At the PBE level, Si$_6$C$_5$Ge (Cm, #8) (+2.4% equibiaxial strain in (001)) shows a density of states within about 0.4 eV of the Fermi level of 0.076 states/eV per atom and a mean in-plane stress, positive in tension of 8.993 GPa.
According to MACE-MPA-0+D3(BJ) (machine-learned potential), ordered Mg$_{0.25}$Zn$_{0.75}$O (P3m1, #156) (under 9 GPa) has a volume of 11.4 Å³/atom.
At the PBE+D3(BJ) level, Sb (Pm$\bar{3}$m, #221) (under 2 GPa) shows a calculated band gap of 0.00 eV. When Sb (amorphous) at ambient pressure is measured, the band gap is 0.1 eV.
According to PBEsol, CaTaSbO6 (F-43m) has a density of 6.091 g/cm³, a mean distance to the nearest neighbour of 2.043 Å, a lattice constant a of 7.821 Å and a mean distance from the Sb site to its 6 nearest neighbours of 1.959 Å.
According to optB88-vdW, W$_3$NbS$_8$ (Pmm2, #25) has a volume of 18.8 Å³/atom.
According to PBEsol, Li$_5$In$_3$O$_4$ (C2/m, #12) has a density of 4.623 g/cm³, a mean distance to the nearest neighbour of 1.989 Å, a lattice constant a of 9.247 Å, a lattice constant b of 6.475 Å, a lattice constant c of 5.962 Å and a β of the conventional cell of 116.9 °.
At the PET-OMat-S (machine-learned potential) level, CrAgSe$_2$ (R3m, #160) (+1.5% equibiaxial strain in (11$\bar{2}$0)) shows an energy relative to the unstrained cell of 3.264 meV/atom and a mean in-plane stress, positive in tension of 1.612 GPa.
At the PBEsol level, ZrCu$_2$P$_2$ (P$\bar{3}$m1, #164) shows a volume of 15.0 Å³/atom.
According to PBE+D3(BJ), beta-GaS (P63/mmc) (-0.75% biaxial strain in the (0001) plane) has a volume of 21.2 Å³/atom. As measured, unstrained GaS (P63/mmc) has a volume of 21.57 Å³/atom (diffraction).
At the optB88-vdW level, WZrC$_2$ (P$\bar{6}$m2, #187) (uniaxial [1$\bar{1}$00] strain of +1.2%) shows a density of states within about 0.2 eV of the Fermi level of 0.625 states/eV per atom and a mean Fermi velocity of 3.075 10⁵ m/s.
At the LDA level, L10 FeNi shows a net magnetic moment of 1.60 μB/atom. Measurements on FeNi (alloy, Fm-3m) find a saturation moment per atom of 1.64 μB (magnetic induction).
At the PBEsol level, SiWO$_5$ (I4mm, #107) shows a lattice constant a of 4.924 Å, a lattice constant c of 8.560 Å, a density of 4.671 g/cm³, a mean distance to the nearest neighbour of 1.723 Å and a longest distance from Si to its first shell of neighbours of 1.717 Å.